Calculated properties

SevenNet-0 (machine-learned potential) gives GeSiO4 in P21 an E_form of -2.25 eV atom⁻¹.

rev-vdW-DF2 predicts that monoclinic Mo1 Te4 Ti1 in C2/m has an E_form of -0.38 eV atom⁻¹.

r²SCAN predicts that tetragonal I1 Se8 Ta2 in I422 (remark: doubtful: it includes the strain energy of another functional's geometry) has an E_form of -0.61 eV atom⁻¹.

GGA-PBEsol predicts that hexagonal Hf1 N6 W3 Zr2 in P-6 has an E_form of -1.24 eV atom⁻¹.

GGA-PBE gives orthorhombic ordered Ba₀.₅Sr₀.₅Hf₀.₅Ti₀.₅O₃ in Pmmm an E_form of -3.25 eV atom⁻¹.

LAK gives tetragonal ThSiO₄ (thorium silicate) in I4₁/amd an E_form of -3.73 eV atom⁻¹. In experiments on it, the formation enthalpy is -2118 kJ/mol (by oxide melt solution calorimetry).

PET-OMat-S (machine-learned potential) gives Hf2PtNiSn2 in R3m an E_form of -0.79 eV atom⁻¹.

PBE+D3(BJ) predicts that Ga4Se2STe3 in Cm has an E_form of -0.29 eV atom⁻¹.

SCAN predicts that Nb3Cr3Ga2 in R32 (remark: doubtful: it includes the strain energy of another functional's geometry) has an E_form of 0.02 eV atom⁻¹.

GGA-PBE predicts that orthorhombic Bi1 Na2 Sb1 Se4 in Imma has an E_form of -0.68 eV atom⁻¹.

PET-OMat-S (machine-learned potential) gives monoclinic Ge2 Se1 Sn1 Te2 in Cm an E_form of -0.19 eV atom⁻¹.

PET-MAD-S 1.6 (machine-learned potential) gives orthorhombic H6 Pb1 Sn1 Zr2 in Amm2 an E_form of -0.19 eV atom⁻¹.

GGA-PBEsol gives rhombohedral Au1 Cd1 in R-3m an E_form of -0.10 eV atom⁻¹. Experimentally, Au1 Cd1 (phase not stated) has a formation enthalpy of -9.28 kcal/mol (298.15 K).

GGA-PBEsol predicts that SnGeSi2O8 in Cmm2 has an E_form of -2.22 eV atom⁻¹.

GGA-PBE gives monoclinic Fe3 Ni4 Pd4 Pt1 in Pm an E_form of -0.08 eV atom⁻¹.

PBE+D3 gives monoclinic ordered Al₀.₃₇₅In₀.₆₂₅P₀.₂₅As₀.₂₅Sb₀.₅ in Cm an E_form of -0.21 eV atom⁻¹.

GGA-PBEsol gives SnSi3 in Fmm2 an E_form of 0.19 eV atom⁻¹.

SevenNet-0 (machine-learned potential) gives rhombohedral K1 O3 Rb1 Sn2 in R-3m an E_form of -1.47 eV atom⁻¹.

GGA-PBEsol predicts that CsCl-type ZrRu has an E_form of -0.64 eV atom⁻¹. When it is measured, the formation enthalpy is -0.712 eV/atom (calorimetry).

r²SCAN predicts that tetragonal ordered Sn₀.₈₇₅Si₀.₁₂₅ in I-42m (remark: doubtful: it includes the strain energy of another functional's geometry) has an E_form of 0.21 eV atom⁻¹.

GGA-PBEsol predicts that Ni4MnAl3 in Im-3m (remark: not the ground state) has an E_form of -0.51 eV atom⁻¹.

DFT-LDA gives tetragonal Ni2 Pt1 in I4/mmm an E_form of -0.02 eV atom⁻¹.

PET-OMat-S (machine-learned potential) gives TaNbW2Si8 in Cmm2 an E_form of -0.37 eV atom⁻¹.

MACE-MPA-0 (machine-learned potential) gives WMoSi4 in Cmmm an E_form of -0.44 eV atom⁻¹.